First-principles data

PBEsol predicts that N1 Nb1 in I4$_1$md, no. 109 (+2.4% biaxial strain in the (001) plane) (remark: doubtful) has a one-third of the trace of the high-frequency dielectric tensor of 28.72 and an orientationally averaged refractive index in the long-wavelength limit of 5.359.
PBEsol predicts that Ba1 La1 O4 Sr2 in Cm, no. 8 has a longitudinal sound speed in the polycrystalline material of 5.258 km/s, a transverse elastic wave velocity in the polycrystal of 2.977 km/s and a Debye temperature (elastic) of 379.3 K.
r2SCAN+rVV10 gives HgCP2 in P21/c a calculated E$_g$ of 0.76 eV.
HSE06+D3(BJ) predicts that Al2 O6 Sn1 Zn1 in P$\bar{3}$m1, no. 164 (remark: doubtful: it includes the strain energy of another functional's geometry) has a ΔE$_f$ of -2.22 eV/atom.
PBEsol predicts that Al2 As1 B1 P2 in P3m1, no. 156 has an atomic volume of 18.2 A^3/atom.
r²SCAN gives Cu1 I1 O2 Sr2 in R$\bar{3}$m, no. 166 a ΔE$_f$ of -2.21 eV/atom.
PBEsol gives TiP-type ZrAs (at 5 GPa) an electronic DOS in a window of about ±0.2 eV centered on the Fermi energy of 0.282 states/eV per atom.
r²SCAN predicts that C1 Hf2 N2 Ti1 in I4/mmm, no. 139 (on the lattice of Hf2ZrCN2) has a phonon-limited basal-plane resistivity at 300 K of 18.63 μΩ cm, an e-ph resistivity at 300 K (I ∥ c) of 51.37 μΩ cm, a λ$_e$-ph of 0.595 and an electron mean free path at 300 K of 4.743 nm.
HSE06 gives W2GaP in P4mm an elastic stiffness constant C$_{13}$ of 118.7 GPa, an elastic stiffness constant C$_{33}$ of 235.1 GPa, an elastic stiffness constant C$_{44}$ of 175.4 GPa, a Voigt-Reuss-Hill Poisson ratio ν$_{VRH}$ of 0.183, a longitudinal sound speed in the polycrystalline material of 5.373 km/s and a transverse elastic wave velocity in the polycrystal of 3.346 km/s.
MACE-MPA-0 (machine-learned potential) predicts that O1 Ti1 Y1 in P4/nmm, no. 129 has a wavenumber of the lowest-lying optical phonon at the Brillouin zone centre (negative if imaginary) of 115.5 cm⁻¹.
vdW-DF3-opt1 predicts that Hf1 Ir1 in P4/mmm, no. 123 (remark: without LO-TO splitting) has a highest Γ-point phonon frequency of 136 cm⁻¹.
PET-OMat-S+D3(BJ) (machine-learned potential) gives Cu2 Ge1 Se3 Te1 Zn1 in Cm, no. 8 an atomic volume of 22.8 A^3/atom.
HSE06 gives Ta1 Zn2 in I4/mmm, no. 139 a transverse elastic wave velocity in the polycrystal of 2.529 km/s and a Debye temperature (elastic) of 336.9 K.
r²SCAN predicts that Ca5Se4Te in I4/m (-1% biaxial strain in the (001) plane) has a static ε$_r$ of 11.4.
r²SCAN gives Cu3 Mo1 in Pmmn, no. 59 an electronic DOS in a window of about ±0.2 eV centered on the Fermi energy of 0.801 states/eV per atom.
r²SCAN gives Ta2HfNbC2 in P-1 a bulk modulus B of 222 GPa.
LDA predicts that Sc1 Zr4 in I4/m, no. 87 has an electronic DOS in a window of about ±0.2 eV centered on the Fermi energy of 1.373 states/eV per atom.
r2SCAN+D3(BJ) gives ordered LaSBr$_{0.5}$I$_{0.5}$ in Pmm2, no. 25 (remark: doubtful: it relaxed to a cell whose proportions differ from the given one's by over 8%; without LO-TO splitting) a highest Γ-point phonon frequency of 265 cm⁻¹.
r²SCAN gives F7 Lu1 Rb1 Y1 in Amm2, no. 38 (on the lattice of CsYLuF7) a wavenumber of the lowest-lying optical phonon at the Brillouin zone centre (negative if imaginary) of 48.10 cm⁻¹, a one-third of the trace of the high-frequency dielectric tensor of 2.110 and an orientationally averaged refractive index in the long-wavelength limit of 1.452.
PBEsol predicts that La2ZnNiSb2 in P-6m2 has an atomic volume of 24.0 A^3/atom.
PBEsol gives Mo2 Nb1 in Fd$\bar{3}$m, no. 227 (remark: doubtful: two programs disagree under PBEsol) a λ$_e$-ph of 2.734.
r2SCANh+SOC predicts that ordered RbAuSe$_{0.5}$S$_{0.5}$ in Amm2, no. 38 has an atomic volume of 31.6 A^3/atom.
PBEsol predicts that B4 N1 P3 in P3m1, no. 156 has a harmonic average of the effective mass of holes over crystal directions of 0.349 m0, a G$_{Hill}$ of 140.3 GPa, a VRH Young's modulus of 337.7 GPa, an elastic stiffness constant C$_{11}$ of 369.4 GPa and an elastic stiffness constant C$_{12}$ of 125.7 GPa.
HSE06 predicts that ordered SrSi$_{1.5}$Ge$_{0.5}$ in Pmm2, no. 25 has a ΔE$_f$ of -0.31 eV/atom.
SevenNet-0 (machine-learned potential) gives Bi2 Cd1 Hf1 O6 in R3, no. 146 (remark: without LO-TO splitting) a highest Γ-point phonon frequency of 621 cm⁻¹.
TM gives ordered HgS$_{0.8}$Te$_{0.2}$ in P3m1, no. 156 (remark: doubtful: it includes the strain energy of another functional's geometry) a ΔE$_f$ of -0.08 eV/atom.
HSE06 gives B1 Ba1 Cu1 Se3 in C2/m, no. 12 (at 6 GPa) an atomic volume of 21.6 A^3/atom.
BLYP gives ilmenite-type NaNbO$_3$ in R$\bar{3}$, no. 148 (+2% biaxial strain in the (0001) plane, other dimensions held) a calculated direct gap E$_g$,dir of 4.025 eV. When unstrained NaNbO3 (Pbcm) is measured, the smallest direct gap is 4.45 eV (295 K, spectroscopic ellipsometry).
r²SCAN gives TiTaW2Si2 in Fmm2 an atomic volume of 14.9 A^3/atom.
r²SCAN gives B4 V1 Zr1 in Immm, no. 71 an atomic volume of 9.1 A^3/atom.
r²SCAN predicts that brownmillerite Sr$_2$In$_2$O$_5$ (-1.6% uniaxial strain along [100]) has a wavenumber of the lowest-lying optical phonon at the Brillouin zone centre (negative if imaginary) of 86.99 cm⁻¹, a one-third of the trace of the high-frequency dielectric tensor of 3.860 and an orientationally averaged refractive index in the long-wavelength limit of 1.965.
HSE06 gives V2NAs in P63/mmc a wavenumber of the lowest-lying optical phonon at the Brillouin zone centre (negative if imaginary) of 115.1 cm⁻¹.